DFT results

formula, symmetry, system, method, remark, result, observed
MoReS3Se, P3m1, -, optB88-vdW, -, density of states within about 0.2 eV of the Fermi energy 0.412 states/eV per atom, -
Na2PtO6, R-3, -, PET-OMat-S (machine-learned potential), -, lowest Γ-point phonon frequency excluding acoustic modes (imaginary reported as negative) 82.41 cm^-1, -
K₂PSbSn₂, P3m1, -, PW91, doubtful: the gap is so narrow that the bands may be inverted, reciprocal of the direction-averaged inverse hole effective mass 0.220 m₀, -
Co₂GeSi, P2₁, -1% uniaxial strain parallel to [100], PBEsol, -, lattice parameter a 4.430 angstrom; lattice parameter b 4.489 angstrom; lattice constant c 4.501 angstrom; volumetric mass density 8.110 g/cm3; average nearest-neighbor distance ⟨dNN⟩ 2.317 angstrom; minimum first-shell distance around Co 2.303 angstrom, -
CuLaOSe, P4/nmm, "(001) biaxial strain, ε = -1.6%", PBEsol, -, ε(0) 19, -
LiNaSe₆Ta₂, R3, -, PBE, -, E_form -0.7 eV/atom, -
CMoNNb, C2, "(001) biaxial strain, ε = -2%", PBEsol, -, density of states within about 0.2 eV of the Fermi energy 0.170 states/eV per atom; total energy per atom referenced to zero strain 20.19 meV per atom; average of the two in-plane principal stresses (tension taken as positive) -15.80 GPa, -
O₉Sr₃TiZr₂, Cmmm, -, PBEsol, -, longest Ti bond length in the first coordination shell 2.023 angstrom, -
beta-N₄Si₃, -, initial structure: P63/m, vdW-DF2, -, calculated Eg^dir 4.437 eV, N4Si3 (Fd-3m): band gap = 5.05 eV
Ge₅N₈Si, Pm, "+1.5% biaxial strain in (010), no Poisson relaxation", PBEsol, -, total energy per atom referenced to zero strain 7.172 meV per atom; average of the two in-plane principal stresses (tension taken as positive) 6.777 GPa, -
As₂O₆Pb, P-31m, -, MACE-MPA-0 (machine-learned potential), -, GH 52.52 GPa; E_Hill 134.9 GPa; elastic tensor component C11 236.1 GPa; elastic tensor component C12 93.53 GPa; elastic tensor component C13 48.01 GPa; elastic tensor component C33 136.3 GPa, -
Al₂CNTi₄, P-3m1, "(0001) biaxial strain, ε = +2.25%", PBE, -, density of states within about 0.2 eV of the Fermi energy 0.429 states/eV per atom; total energy per atom referenced to zero strain 11.36 meV per atom; average of the two in-plane principal stresses (tension taken as positive) 6.240 GPa, -
Sr2HfSnO6, I4/m, -, SevenNet-0 (machine-learned potential), without LO-TO splitting, highest phonon wavenumber at q = 0 (without LO–TO splitting) 751 cm^-1, -
Cu₂F₉MnRb₃, P4/mmm, -, PBE+U, -, "calculated band gap on the k-point mesh, which may exceed the true gap (0 if below 0.1 eV) 0.00 eV", -
YAl3O6, R3, on the lattice of InAl3O6, SCAN, doubtful, reciprocal of the direction-averaged inverse hole effective mass 1.973 m₀, -
Co2FeAl, Cmmm, -, EAM (force field), -, cell volume per atom 12 Å³ per atom, -